Computed values

Task: estimate the r2SCAN meta-GGA result for RhCo [P-6m2] (remark: doubtful: it includes the strain energy of another functional's geometry).
Answer: formation energy 0.01 eV/atom

Task: estimate the MACE-MPA-0 (machine-learned potential) result for Co3Ag3Al2 [Fmmm].
Answer: shear modulus (Hill average) 53.45 GPa and Young's modulus (Hill average) 140.5 GPa

Task: estimate the SevenNet-l3i5 (machine-learned potential) result for Fe$_{3}$Co [Cmmm] (-1.5% uniaxial strain along [001]).
Answer: volume 11.2 Å³/atom

Task: estimate the revPBE result for thortveitite-type indium digermanate [C2/m].
Answer: volume 14.0 Å³/atom
When it is measured, the volume is 12.73 Å³/atom (300 K, diffraction).

Q: What does r2SCAN meta-GGA give for KLuS2 [R-3m] (-1.5% biaxial strain in the (10-10) plane) (remark: without LO-TO splitting)?
A: The highest zone-center phonon is 292 cm-1.
Experiment gives unstrained KLuS2 (R-3m) a highest zone-centre phonon of 287 cm⁻¹ (single crystal, 300 K, Raman).

Q: What does vdW-DF2 give for Hf$_{2}$ZrSe$_{3}$Te$_{3}$ [Cm]?
A: The density of states within about 0.2 eV of the Fermi level is 0.176 states/eV per atom.

Q: What does DFT (PBEsol) give for ZrGeSi [C2/c] (-3.6% uniaxial strain along [001])?
A: The longest distance from Ge to its first shell of neighbours is 3.484 Å and the mean transverse strain is 0.777 %.

Task: estimate the DFT (PBEsol) result for TiMoN$_{2}$ [P$\bar{6}$m2] (+1.6% biaxial strain in the (0001) plane, other dimensions held).
Answer: density of states within about 0.2 eV of the Fermi level 0.367 states/eV per atom, mean Fermi velocity 1.993 10⁵ m/s, energy relative to the unstrained cell 11.96 meV/atom and mean in-plane stress, positive in tension 12.17 GPa

Q: What does DFT (PBE) give for Cd$_{3}$ZnF$_{8}$ [Cmmm]?
A: The electron effective mass is 0.43 m_e.

Task: estimate the mBJ result for Pb5SSe4 [Immm] (+2.4% uniaxial strain along [001]).
Answer: electron effective mass 0.20 m_e

Q: What does DFT (PBEsol) give for Mn$_{3}$Co$_{3}$Ga$_{2}$N$_{2}$ [Pmmm] (-1% biaxial strain in the (100) plane)?
A: The longest distance from Co to its first shell of neighbours is 1.841 Å and the strain normal to the (100) plane is 0.558 %.

Task: estimate the MACE-MPA-0 (machine-learned potential) result for HfSnGe$_{2}$O$_{8}$ [Cm].
Answer: shear modulus (Hill average) 59.66 GPa, Young's modulus (Hill average) 158.3 GPa, Poisson's ratio (Hill average) 0.327, longitudinal speed of sound in a polycrystal 6.069 km/s, transverse speed of sound in a polycrystal 3.076 km/s and elastic Debye temperature 442.1 K